compound, symmetry, system, theory, remark, result, expt.
2H-CuO2Sc, -, "substitutional selenium on the oxygen site, 1 in every 16 substituted", HISS, -, computed widest gap near the Fermi level 3.765 eV; computed gap between filled and empty levels 3.765 eV, "undoped CuO2Sc (3-layer polytype, R-3m): optical gap 3.88 eV (powder, UV-vis absorption spectra)"
Ba5S6Sn, C2/m, "neutral interstitial barium, supercell of 36 atoms", LAK, -, computed widest gap near the Fermi level 0.910 eV; computed gap between filled and empty levels 0.910 eV, -
Cu2S2SiTe2Zn, Fmm2, -, HSE, -, computed widest gap near the Fermi level 0.960 eV; computed gap between filled and empty levels 0.960 eV, -
CsI3V, P63/mmc, "neutral vanadium vacancy defect, supercell of 30 atoms", SOGGA11-X, not the ground state; doubtful, computed widest gap near the Fermi level 4.016 eV; computed gap between filled and empty levels 4.016 eV, -
ZnN2H4Te, P21, "neutral H vacancy (site 3 of 4), 32-atom cell", Hartree-Fock, -, computed widest gap near the Fermi level 8.663 eV; computed gap between filled and empty levels 8.663 eV, -
cubic CaSiO3 perovskite, Pm-3m, "Y substituting for Ca, 7.14% Y", DFT-LDA, doubtful: the cell's symmetry or starting geometry may have kept it from a lower structure, computed widest gap near the Fermi level 3.701 eV, -
HfPt4Sb4Zr2, I-42m, "neutral zirconium vacancy defect, supercell of 33 atoms", GGA-PBEsol, -, computed widest gap near the Fermi level 0.439 eV; computed gap between filled and empty levels 0.000 eV, -
rhombohedral Al4C3, -, "substitutional copper on the aluminum site (site 2 of 2), 1 in every 16 substituted", HSE, -, computed widest gap near the Fermi level 2.116 eV; computed gap between filled and empty levels 0.000 eV; largest spin moment on one atom 0.308 μB, undoped Al4C3 (R-3m): band gap 3.0 eV (approximate value)
GeS2Se4Sn2, -, "substitutional bismuth on the tin site in a sheet, 7.14% Bi doping", r²SCAN, -, computed widest gap near the Fermi level 0.651 eV; computed gap between filled and empty levels 0.157 eV, -
FeSi-type RuSi, P213, -, HSE, -, computed widest gap near the Fermi level 0.764 eV; computed gap between filled and empty levels 0.764 eV, band gap 0.31 eV (activated resistivity)
SSe, P212121, "substitutional arsenic on the sulfur site (site 2 of 2), 1 in every 16 substituted", rVV10, -, computed widest gap near the Fermi level 0.759 eV; computed gap between filled and empty levels 0.000 eV, -
M-type GdO4Ta, -, "substitutional phosphorus on the oxygen site (3-fold site), 1 in every 16 substituted", HSE, -, computed widest gap near the Fermi level 1.440 eV; computed gap between filled and empty levels 1.438 eV; net spin moment of the cell 29 μB; largest spin moment on one atom 6.954 μB, -
Ge2HfO9Sr3, P-3m1, "substitutional silicon on the germanium site, 1 in every 6 substituted", HSE, -, computed widest gap near the Fermi level 4.432 eV; computed gap between filled and empty levels 4.432 eV, -
BaSr2AlO4F, I4/mcm, "Bi substituting for Sr, 1 in 8", HSE, -, computed widest gap near the Fermi level 2.655 eV; computed gap between filled and empty levels 1.741 eV; net spin moment of the cell 1 μB, -
ordered Zr0.25Ti0.75O2, P-4m2, "neutral interstitial titanium, supercell of 48 atoms", optPBE-vdW, "doubtful: the moment doesn't fit the electron count, so bands are partly filled on this k-mesh", computed widest gap near the Fermi level 2.202 eV; computed gap between filled and empty levels 0.000 eV, -
Zn3S2Te, Imm2, "neutral Te-on-S antisite, 30-atom cell", HSE, -, computed widest gap near the Fermi level 2.290 eV; computed gap between filled and empty levels 2.290 eV, -
ordered Ga0.625Al0.375As, P-4m2, "substitutional silicon on the arsenic site (next to 1 Al and 3 Ga), 1 in every 32 substituted", r²SCAN+rVV10, -, computed widest gap near the Fermi level 1.297 eV; computed gap between filled and empty levels 0.000 eV, -
eulytite (Bi4O12Si3), -, "substitutional magnesium on the bismuth site, 1 in every 8 substituted", HSE, -, computed widest gap near the Fermi level 5.155 eV; computed gap between filled and empty levels 0.000 eV; net spin moment of the cell 0.999 μB; largest spin moment on one atom 0.062 μB, "undoped Bi4O12Si3 (I-43d): optical gap 4.35 eV (single crystal, transmission cut-off wavelength)"
F7In3Se, -, "substitutional bromine on the fluorine site (site 1 of 3) in a sheet, 1 in every 21 substituted", HSE, -, computed widest gap near the Fermi level 4.464 eV; computed gap between filled and empty levels 4.464 eV, -
Ga8PAs7, Cm, "Zn substituting for Ga (site 2 of 8), 1 in 16", GGA-PBEsol, -, computed widest gap near the Fermi level 0.500 eV; computed gap between filled and empty levels 0.000 eV, -
BeLiSb, Cmc21, -, HSE, -, computed widest gap near the Fermi level 1.322 eV; computed gap between filled and empty levels 1.322 eV, -
GaInN3Sc, Cc, -, HSE, -, computed widest gap near the Fermi level 3.330 eV; computed gap between filled and empty levels 3.330 eV, -
FLiO4SiSr2, P21/m, -, HSE, -, computed widest gap near the Fermi level 6.696 eV; computed gap between filled and empty levels 6.696 eV, -
C6Si5Sn, P-4m2, -, HSE, -, computed widest gap near the Fermi level 1.949 eV; computed gap between filled and empty levels 1.949 eV, -
As2PtSi3, P1, -, evGW@r²SCAN, -, computed widest gap near the Fermi level 0.975 eV; computed gap between filled and empty levels 0.975 eV, -
Hg3Zn3SeTe5, Pm, "neutral Hg-on-Zn antisite (site 2 of 3), 24-atom cell", HSEsol+SOC, -, computed widest gap near the Fermi level 0.289 eV; computed gap between filled and empty levels 0.289 eV, -
Fr3IO, P63/mmc, "substitutional nitrogen on the oxygen site, 1 in every 6 substituted", r²SCAN0, -, computed widest gap near the Fermi level 2.083 eV; computed gap between filled and empty levels 2.083 eV; net spin moment of the cell 1 μB; largest spin moment on one atom 0.621 μB, -
ordered Cd0.375Zn0.625Te, R3m, -, HSE, -, computed widest gap near the Fermi level 1.649 eV; computed gap between filled and empty levels 1.649 eV, -
CaGa4O8Sr, Imm2, "neutral interstitial strontium, supercell of 28 atoms", HSE, -, computed widest gap near the Fermi level 3.912 eV; computed gap between filled and empty levels 3.912 eV, -
HNaSeZn, R-3m, "neutral sodium antisite on the zinc site, supercell of 32 atoms", SOGGA, -, computed widest gap near the Fermi level 2.103 eV; computed gap between filled and empty levels 0.000 eV, -
Al5As3GaSb3, Pm, "neutral arsenic antisite on the aluminum site (site 3 of 5), supercell of 48 atoms", vdW-DF3-opt2, -, computed widest gap near the Fermi level 0.408 eV; computed gap between filled and empty levels 0.408 eV, -
NiO4Se, Cmcm, "substitutional niobium on the selenium site, 1 in every 6 substituted", HSE, -, computed widest gap near the Fermi level 2.649 eV; computed gap between filled and empty levels 0.687 eV; net spin moment of the cell 11 μB; largest spin moment on one atom 1.742 μB, -